First-principles data

| Formula | Space group | System | Functional | Remark | Result | measured |
|---|---|---|---|---|---|---|
| ordered Rb0.25Na0.75F | Pm-3m | - | PBEsol | - | mean high-frequency relative permittivity 1.977; mean long-wavelength refractive index 1.406; Δn (n_e − n_o) 0.000 | - |
| monoclinic InSe | C2/m | two-dimensional crystal, 2L | PBE+D3(BJ) | - | electron effective mass 0.33 m_0 | - |
| wurtzite CdTe | - | (10-10) facet, 8.1 Å thick layer | PBE | - | electron affinity 3.94 eV | CdTe (F-43m): electron affinity 4.28 eV |
| PtSn3Se8 | C2/m | two-dimensional crystal, 1L | LDA | - | electron affinity 5.16 eV | - |
| AgSbTe2 | R-3m | Pb_Ag defect, 1 of 7 replaced | r2SCAN | - | unit cell dimension a 4.362 angstrom; unit-cell edge length c 21.13 angstrom; mean dopant–neighbour distance over the 6 closest atoms 3.160 angstrom; change in average atomic volume 2.439 % | - |
| B2 AlRu | - | (110) facet, 6.4 Å thick layer | PET-OMat-S (machine-learned potential) | - | γ_surf 2.11 J m⁻² | - |
| Nb2YLaO8 | C2 | Sn_Nb defect (site 2 of 2), 1 of 4 replaced | PBEsol | - | total spin moment per cell 1 μB; largest local spin magnetic moment μ_spin 0.185 μB | - |
| α-cristobalite SiO2 | P41212 | neutral H interstitial, 24-atom cell, O-rich | PBEsol | - | E_f 2.40 eV | - |
| Si | C2/m | (001) facet, H-passivated thin film, t = 11.1 Å | LDA | - | electron affinity 3.88 eV | - |
| Hf2LaNaO6 | I-42m | - | r2SCAN | doubtful | electron effective mass 1.25 m_0 | - |
| Cd4Hg2S3Se3 | P3m1 | - | PBEsol+D3(BJ) | doubtful: it includes the strain energy of another functional's geometry | formation energy per atom -0.40 eV/atom | - |
| NbSeSBr2 | Cm | - | SCAN | doubtful | electron effective mass 1.46 m_0 | - |